Simulation summary

Q: What does r2SCAN give for B_C (site 3 of 4) in ordered Ge0.5Si2Sn0.5C2 [R3m, no. 160] (25% B substitution)?
A: The density of states N(E) averaged over approximately E_F ± 0.4 eV is 0.112 states/eV per atom.

Q: What does r2SCAN give for ScZrHf2Si2Ge2 [Pm, no. 6]?
A: The density of states N(E) averaged over approximately E_F ± 0.4 eV is 0.367 states/eV per atom.

Q: What does MACE-MPA-0 (machine-learned potential) give for ordered CdSe0.25S0.75 [P-43m, no. 215]?
A: The mean atomic volume is 27.2 A^3/atom.

Q: What does PBE give for a (001)-oriented surface of TaSi2 [I4/mmm, no. 139] (film thickness 4.1 Å) (remark: doubtful: it includes the strain energy of another functional's geometry)?
A: The specific surface energy is 2.04 J/m2.

Task: estimate the PBEsol result for Cd_Al in AlV3 [Pm-3n, no. 223] (1 out of 8).
Answer: density of states N(E) averaged over approximately E_F ± 0.4 eV 1.425 states/eV per atom and largest on-site spin moment 0.000 Bohr magnetons

Task: estimate the r2SCAN result for Nb substituting for Zr in AuBe5-type ZrNi5 [F-43m] (1 in 4).
Answer: largest on-site spin moment 0.539 Bohr magnetons

Q: What does r2SCAN give for a neutral As vacancy in InGa2P2As [Cm] (36-atom cell, from the pure elements)?
A: The E_f is 3.61 eV.

Task: estimate the r2SCAN result for a nanosheet of 3R-MoS2 (number of layers: 1).
Answer: valence band maximum below the vacuum level 6.11 eV
As measured, MoS2 (2H monolayer, P63/mmc) has an ionisation energy of 6.02 eV (monolayer, UPS).

Task: estimate the PBEsol result for a (10-10)-oriented surface of ordered Hf0.5Zr0.5C [R-3m, no. 166] (film thickness 3.8 Å).
Answer: average nearest-neighbour interatomic distance 2.161 Å, slab thickness between the outermost nuclei 2.321 Å and shortest nearest-neighbor distance 2.133 Å

Task: estimate the rev-vdW-DF2 result for Pt2SnS6 [C2/m, no. 12].
Answer: mean atomic volume 20.8 A^3/atom

Task: estimate the MACE-MPA-0 (machine-learned potential) result for the (110) surface of NiZnSb [F-43m] (6.2 Å film).
Answer: specific surface energy 0.81 J/m2

Task: estimate the PBEsol result for SrPd2P2 [I4/mmm].
Answer: density of states N(E) averaged over approximately E_F ± 0.2 eV 0.371 states/eV per atom